With PET-OMAD-S+D3(BJ) (machine-learned potential), we obtain for tetragonal lead(II) titanate (+2% (100) biaxial strain) a strain energy of 5.565 meV atom⁻¹ and a ⟨σ∥⟩ (tension positive) of 3.455 GPa.
Calculations on Nb3Al5 (Pmmm, #47) with MACE-MPA-0 (machine-learned potential) yield a Voigt–Reuss–Hill shear modulus of 68.56 GPa, a Young's modulus E in the Hill approximation of 179.2 GPa, a Poisson's ratio from the Hill-averaged bulk and shear moduli of 0.307, a polycrystalline P-wave velocity of 6.861 km s⁻¹, a speed of sound (shear waves, polycrystal) of 3.619 km s⁻¹ and a θD from the mean sound velocity of 474.1 K.
Measurements on unstrained MgAu2F8 (P21/c) find a volume of 14.02 Å³/atom (diffraction). Calculations on MgAu2F8 (C2/m, #12) (-3% (001) biaxial strain) with r²SCAN+D3(BJ) yield a volume of 13.0 Å³ per atom.
Calculations on Co2AlGe2 (P-3m1, #164) (-2% (0001) biaxial strain) with SCAN yield an average DOS within approximately ±0.2 eV of the Fermi level of 0.347 states/eV per atom.
Calculations on RuPSe (P2_1/c, #14) (+2.25% (001) biaxial strain) with GGA-PBEsol yield a minimum optical phonon frequency ω_min at the Γ point (imaginary modes negative) of 130.6 cm⁻¹.
Calculations on Sn3SiGe4 (Cm, #8) (under uniaxial strain of +3% in the [001] direction) with PET-OMat-S (machine-learned potential) yield a strain energy of 5.125 meV atom⁻¹ and a tension-positive uniaxial stress of 1.976 GPa.
As measured, MgO (Fm-3m) has a volume of 9.34 Å³/atom (diffraction). With mBEEF, we obtain for wurtzite magnesium monoxide (P6_3mc, #186) a volume of 11.7 Å³ per atom.
With GGA-PBEsol, we obtain for BaCu3O4 (Cmmm, #65) a magnetic moment of 0.06 μB/atom.